Computed values

HfTiCN (R3m), +3% uniaxial strain along [0001] by r2SCAN → calculated band gap 0.00 eV
ReWO6 (P4/mmm), +2.4% shear strain between [001] and [100] by rev-vdW-DF2 → electronic DOS in a window of about ±0.2 eV centered on the Fermi energy 0.163 states/eV per atom, E_strain 1.674 meV/atom, tangential stress 1.658 GPa
AlTa3C2 MAX phase, -1.2% biaxial strain in the (10-10) plane by r2SCAN → V/N 13.0 Å³ per atom; vs lab value: unstrained AlTa3C2 (P63/mmc): volume 13.18 Å³/atom (293 K, diffraction)
Sn2Si3GeSb8 (Pm) by PET-MAD-S 1.6 (machine-learned potential) → V/N 31.7 Å³ per atom
TiLi (P4/nmm) by PBEsol → volumetric mass density 2.543 g cm⁻³, mean NN distance 2.761 Å, a-axis length 2.801 Å, c 9.126 Å, average Li-site bond length (12 nearest neighbors) 3.016 Å
AlIn2PSb2 (Imm2) by PBEsol → V/N 29.4 Å³ per atom
BeGeP2 (R3m) by LDA → formation enthalpy -0.22 eV/atom
Ba6GeN2Te (P-6m2), +0.5% biaxial strain in the (0001) plane by PBE → out-of-plane strain normal to (0001) -0.068 %
NaSbBr4, 2D form by LDA → ionization potential 6.89 eV
TaNbO5 (Pmm2) by PBEsol → a-axis length 3.832 Å, cell parameter along the b axis 12.96 Å, c 3.902 Å, volumetric mass density 6.066 g cm⁻³, mean NN distance 1.887 Å, shortest Ta nearest-neighbour distance 1.867 Å
ordered Mg0.75Zn0.25O (Pm-3m) by optB88-vdW → shear sound speed (polycrystalline) 5.059 km s⁻¹, elastic Debye temperature θ_D 778.8 K
ordered Sb2Se1.5Te1.5 (Pm), -3% uniaxial strain along [100], other dimensions held by LDA → E_strain 5.015 meV/atom, σ_uniaxial (tensile > 0) -1.901 GPa
W3MoSe8 (P-6m2) by LAK (remark: doubtful: it includes the strain energy of another functional's geometry) → formation enthalpy -0.53 eV/atom
Mn2LiN2F2 (Cm), +0.5% biaxial strain in the (001) plane by PBE+U (remark: not the ground state) → maximum local spin moment 4.092 μ_B
TaCu3Se2Te2 (Cmm2) by PBEsol → V/N 23.6 Å³ per atom
ordered ZnS0.5Se0.5 (P-4m2), -0.8% biaxial strain in the (001) plane by PBEsol → out-of-plane strain normal to (001) 0.948 %